{"formula": "monoclinic Hf₂MoWO₁₀", "sg": "Cm, monoclinic", "xc": "SevenNet-l3i5 (machine-learned potential)", "cell volume per atom [Å³ per atom]": 14.3}
{"formula": "trigonal Cd₂AsCl", "sg": "P3m1, trigonal", "xc": "MACE-MPA-0 (machine-learned potential)", "remark": "doubtful: it relaxed to a cell whose proportions differ from the given one's by over 8%", "cell volume per atom [Å³ per atom]": 31.9}
{"formula": "orthorhombic MgSnO₂I₂", "sg": "Pmm2, orthorhombic", "xc": "PBE+D3(BJ)", "cell volume per atom [Å³ per atom]": 22.2}
{"formula": "rhombohedral CaMgS₂", "sg": "R3̄m, rhombohedral", "xc": "PET-MAD-S 1.6 (machine-learned potential)", "cell volume per atom [Å³ per atom]": 20.3}
{"formula": "monoclinic Pt₃PdSi₄", "sg": "P2₁/m, monoclinic", "xc": "DFT-PBEsol", "cell volume per atom [Å³ per atom]": 14.8}
{"formula": "orthorhombic Ru₃Pt", "sg": "Imm2, orthorhombic", "xc": "DFT-PBEsol", "cell volume per atom [Å³ per atom]": 13.7}
{"formula": "rhombohedral ZrTiN₂", "sg": "R3̄m, rhombohedral", "xc": "DFT-PBE", "cell volume per atom [Å³ per atom]": 10.9}
{"formula": "α-MoTe₂", "xc": "rev-vdW-DF2", "cell volume per atom [Å³ per atom]": 26.5, "experiment": "volume = 24.96 Å³/atom (diffraction)"}
{"formula": "antiperovskite Ca₃GeN", "xc": "PET-OMat-S (machine-learned potential)", "cell volume per atom [Å³ per atom]": 22.4, "experiment": "volume = 21.53 Å³/atom (diffraction)"}
{"formula": "Al", "xc": "DFT-PBE", "cell volume per atom [Å³ per atom]": 16.5, "experiment": "volume = 16.41 Å³/atom (diffraction)"}
{"formula": "triclinic CdZnNbVO₇", "sg": "P1, triclinic", "xc": "PET-OMat-S (machine-learned potential)", "cell volume per atom [Å³ per atom]": 14.8}
{"formula": "trigonal HfZr₂N₃", "sg": "P3̄m1, trigonal", "xc": "DFT-PBE", "cell volume per atom [Å³ per atom]": 12.0}
{"formula": "rhombohedral HfZrSe₄", "sg": "R3̄m, rhombohedral", "xc": "DFT-PBEsol", "cell volume per atom [Å³ per atom]": 21.0}
{"formula": "cubic NbN", "sg": "Fm3̄m, cubic", "xc": "DFT-PBEsol", "cell volume per atom [Å³ per atom]": 10.5, "experiment": "volume = 10.57 Å³/atom (diffraction)"}
{"formula": "monoclinic Ge₃Si₁₁C₂", "sg": "Cm, monoclinic", "xc": "GFN1-xTB (tight binding)", "cell volume per atom [Å³ per atom]": 19.4}
{"formula": "PtAuSn8", "sg": "C222", "xc": "DFT-PBEsol", "cell volume per atom [Å³ per atom]": 24.2}
{"formula": "monoclinic InGa₃Al₂N₆", "sg": "Cm, monoclinic", "xc": "DFT-PBE", "cell volume per atom [Å³ per atom]": 12.0}
{"formula": "orthorhombic Zn₄S₃Te", "sg": "Amm2, orthorhombic", "xc": "DFT (LDA)", "cell volume per atom [Å³ per atom]": 20.7}
{"formula": "ZnO", "xc": "DFT-PBE", "cell volume per atom [Å³ per atom]": 12.4, "experiment": "volume = 11.90 Å³/atom (298 K, diffraction)"}
{"formula": "orthorhombic GeSe", "xc": "rev-vdW-DF2", "cell volume per atom [Å³ per atom]": 23.4, "experiment": "volume = 22.57 Å³/atom (diffraction)"}
{"formula": "1T-SnSe₂", "sg": "P3̄m1, trigonal", "xc": "SevenNet-0+D3(BJ) (machine-learned potential)", "cell volume per atom [Å³ per atom]": 24.9, "experiment": "volume = 25.64 Å³/atom (diffraction)"}
{"formula": "rhombohedral Ti₂Te₂P", "sg": "R3̄m, rhombohedral", "xc": "PBE+D3(BJ)", "cell volume per atom [Å³ per atom]": 20.7}
{"formula": "Cs₂AgInCl₆ double perovskite", "sg": "Fm3̄m, cubic", "xc": "DFT-PBEsol", "cell volume per atom [Å³ per atom]": 28.0, "experiment": "volume = 28.68 Å³/atom (213 K, diffraction)"}
{"formula": "rhombohedral LiAg₃H₄F₈", "sg": "R3̄m, rhombohedral", "xc": "vdW-DF2", "cell volume per atom [Å³ per atom]": 13.5}